rSCAN predicts that O3RbSn2Tl (R-3m, rhombohedral) (remark: doubtful: it includes the strain energy of another functional's geometry) has an E_f of -1.30 eV per atom.

MACE-MPA-0 (machine-learned potential) predicts that Pd7Sn (Fm-3m, cubic) has an E_f of -0.25 eV per atom.

SOGGA gives In3La4 (R-3, rhombohedral) (remark: doubtful: it includes the strain energy of another functional's geometry) an E_f of -0.45 eV per atom.

r2SCAN predicts that SbY2 (P4/nmm, tetragonal) has an E_f of -0.99 eV per atom.

r2SCAN predicts that As3Cd2CsMg2 (Pmmm, orthorhombic) has an E_f of -0.61 eV per atom.

MACE-MPA-0 (machine-learned potential) predicts that β-Mg2O4Si has an E_f of -2.91 eV per atom. When it is measured, the formation enthalpy is -2147 kJ/mol (powder, 298 K, drop-solution calorimetry).

r2SCAN gives Hf3FeCu (Fmmm) an E_f of -0.03 eV per atom.

PET-OMat-S (machine-learned potential) gives BiBr6CsSn (P312, trigonal) an E_f of -1.18 eV per atom.

PBEsol gives Mg4O8TiZr (P-1, triclinic) an E_f of -2.95 eV per atom.

PET-OMat-S (machine-learned potential) predicts that MgPb3Se5Sn (R-3m, rhombohedral) (R-3m configuration, 33% heteroatomic pairs) has an E_f of -0.65 eV per atom.

SCAN gives AlAu2InSSe3 (P1, triclinic) (remark: doubtful: it includes the strain energy of another functional's geometry) an E_f of -0.55 eV per atom.

SevenNet-l3i5 (machine-learned potential) predicts that Hf3Pt2CoAl3 (P-62m) has an E_f of -0.90 eV per atom.

MACE-MPA-0 (machine-learned potential) predicts that GaIn6Sr2 (P-3m1, trigonal) has an E_f of -0.32 eV per atom.

LAK gives Ni9In2GaN3 (P-3m1) (remark: doubtful: it includes the strain energy of another functional's geometry) an E_f of -0.08 eV per atom.

SCAN predicts that AlAu2Pd2 (I4/mmm, tetragonal) (remark: doubtful: it includes the strain energy of another functional's geometry) has an E_f of -0.58 eV per atom.

SevenNet-l3i5 (machine-learned potential) gives Ca3N3Ti (Cmcm, orthorhombic) an E_f of -1.08 eV per atom.

r²SCAN+rVV10 predicts that Y2Ni5Si2 (P4/mmm) has an E_f of -0.58 eV per atom.

SevenNet-0 (machine-learned potential) predicts that Cu3OPSe3 (Cm, monoclinic) has an E_f of -0.36 eV per atom.

PET-MAD-S 1.6 (machine-learned potential) predicts that BaS4SrTi (P21/m, monoclinic) has an E_f of -2.14 eV per atom.

PBEsol+D3(BJ) gives BaBi2Ca2OSr (I4mm, tetragonal) (remark: doubtful: it includes the strain energy of another functional's geometry) an E_f of -1.65 eV per atom.

PBEsol gives C4TaTi2W (C2/m, monoclinic) an E_f of -0.69 eV per atom.

rSCAN predicts that AlMo4 (I4/m, tetragonal) (remark: doubtful: it includes the strain energy of another functional's geometry) has an E_f of -0.13 eV per atom.

SevenNet-0+D3(BJ) (machine-learned potential) gives C4Cl2F6Te (C2/c) an E_f of -0.82 eV per atom.

PBEsol gives Ru3Ta (Pm-3m, cubic) an E_f of -0.17 eV per atom.

PET-MAD-S 1.6 (machine-learned potential) predicts that InLaSbSe4Tl (P2/m, monoclinic) has an E_f of -0.96 eV per atom.

rMS-RPBEl predicts that Pt3Se8Ta (C2/m, monoclinic) (remark: doubtful: it includes the strain energy of another functional's geometry) has an E_f of -0.34 eV per atom.

revTPSS gives Ag2AlGaS2Te2 (C2, monoclinic) (remark: doubtful: it includes the strain energy of another functional's geometry) an E_f of -0.36 eV per atom.

LDA gives C16H11ClO (P1) (remark: doubtful: it includes the strain energy of another functional's geometry) an E_f of -0.10 eV per atom.

PBEsol gives La3Sn2Zn2 (Immm, orthorhombic) an E_f of -0.63 eV per atom.

RPA@r²SCAN gives AgCNO (Cmcm, orthorhombic) an E_f of 0.47 eV per atom.

PBEsol gives CoNi3Ti4 (P-1, triclinic) (P-1 configuration, 38% heteroatomic pairs) an E_f of -0.42 eV per atom.

PET-OMat-S (machine-learned potential) gives AsAu2GaSe4 (I-4, tetragonal) an E_f of -0.11 eV per atom.